Calculated properties

Ca2CoZnO6 (calcium cobalt zinc oxide) (C2/m), constrained to the Ca2IrZnO6 lattice; DFT (r2SCAN); net magnetic moment: 0.3 μB/atom
PbCd2Se2Te (Immm); DFT (PBEsol); calculated band gap: 0.0 eV
half-Heusler URhSb; DFT (r2SCAN); bulk modulus: 124 GPa
Si4Se5O (C2/m); MS-B86bl; density of states within about 0.2 eV of the Fermi level: 0.311 states/eV per atom
Na2MnSnTe4 (P-4); PBEsol+SOC; largest spin moment on one atom: 4.030 μB; largest orbital moment on one atom, in size: 0.049 μB
RePd12 intermetallic (Im-3); rVV10; density of states within about 0.4 eV of the Fermi level: 1.195 states/eV per atom
Cd2SnS3 (Immm); LAK; density of states within about 0.4 eV of the Fermi level: 0.076 states/eV per atom
SrOsF6 (strontium osmium fluoride) (R-3); hybrid DFT (HSE06); calculated band gap: 2.2 eV
V2SnPt2S10 (vanadium tin platinum sulfide) (Cm); PBEsol+DMFT; largest lasting moment of a d shell in the paramagnet: 0.982 μB; largest instantaneous moment of a d shell: 1.977 μB; mass enhancement of the quasiparticles: 1.717
ScMnPt2 intermetallic (P4/mmm), ε_biax = -2.4% in the (001) plane; SevenNet-0 (machine-learned potential); volume: 16 Å³/atom
NaNbF3 (sodium niobium fluoride) (Imma); hybrid DFT (HSE06) (remark: doubtful: the cells may be in different spin or electronic states, so their differences needn't come from the stated change); calculated band gap: 0.0 eV
dicobalt boride (Fddd), FM; DFT (PBEsol); calculated band gap: 0.0 eV; vs experiment: Co2B (I4/mcm): band gap 0 eV (a metal, no gap)
IrIn2 (Fddd), -1.5% uniaxial strain along [100]; hybrid DFT (HSE06); calculated band gap: 0.0 eV
C20H20AsF6O4S12 (P-1), at a pressure of 3 GPa; r2SCAN+D3(BJ); volume: 10 Å³/atom; vs experiment: C20H20AsF6O4S12 (P-1) at ambient pressure: volume 12.47 Å³/atom (293 K, diffraction)
Hg3Zn3S4Te2 (P3m1); DFT (PBEsol); formation energy: -0.3 eV/atom
Cu4LiAl (C2/m), +2% uniaxial strain along [001]; hybrid DFT (HSE06); calculated band gap: 0.0 eV
CdFeC2O6 (R-3), FM; DFT (PBEsol); largest spin moment on one atom: 3.485 μB
LaY2O4 (lanthanum yttrium oxide) (Cmcm), ε_biax = -1.5% in the (001) plane; DFT (r2SCAN) (remark: doubtful: the average over energy may be far from the value at the Fermi level itself, and can even change the other way); density of states within about 0.4 eV of the Fermi level: 0.196 states/eV per atom
MoSn3Se8, sheet; DFT (r2SCAN) (remark: not the ground state); density of states within about 0.2 eV of the Fermi level: 0.198 states/eV per atom; spin polarisation near the Fermi level: 30.45 %; largest spin moment on one atom: 1.117 μB
CuGeF6 (P-3); DFT (PBEsol) (remark: doubtful); formation energy: -1.9 eV/atom
Ga4BP5 (R3m); hybrid DFT (HSE06); volume: 19 Å³/atom
InGaSTe (P3m1); r2SCAN+rVV10 (remark: doubtful: it includes the strain energy of another functional's geometry); formation energy: -0.5 eV/atom
YS2 (P42/mnm); DFT (PBEsol); volume: 27 Å³/atom
CoRh3Sb4S4 (R3), constrained to the CoRh3As4S4 lattice; evGW@r2SCAN; calculated band gap: 1.2 eV